Computed values

compound & space group & experiment & theory & mean atomic volume [Å³/atom] \\
\hline
Ag15Ge2P15N32 & P1 & - & DFT-HSE06 & 11.2 \\
silicon dioxide (SiO2) & P2/c & SiO2 (P3121): volume 12.62 Å³/atom (diffraction) & r²SCAN+rVV10 & 14.4 \\
Cd5(SH)2S3Br2 & P2_1/m & - & HSE06+D3 & 23.9 \\
ZrAl & P4/mmm & - & DFT-r2SCAN & 19.2 \\
CaTh2N3F & R-3m & - & r²SCAN+rVV10 & 16.2 \\
TlGa3(BO3)4 & P2_1/c & - & r²SCAN+rVV10 & 9.2 \\
calcium magnesium silicide (CaMgSi) & P6_3/mmc & CaMgSi (Pnma): volume 22.68 Å³/atom (100 K, diffraction) & DFT-r2SCAN & 22.9 \\
LaNb3O6 & P6_322 & - & DFT-r2SCAN & 13.6 \\
Ni16AlSi7O32 & Cm & - & r²SCAN+U & 10.1 \\
HgCd2F6 & P-6 & - & r²SCAN+rVV10 & 11.9 \\
CsZr8W44Bi8 & P4/mmm & - & DFT-PBEsol & 20.2 \\
ScZr6Pb2C6 & R-3m & - & DFT-r2SCAN & 15.7 \\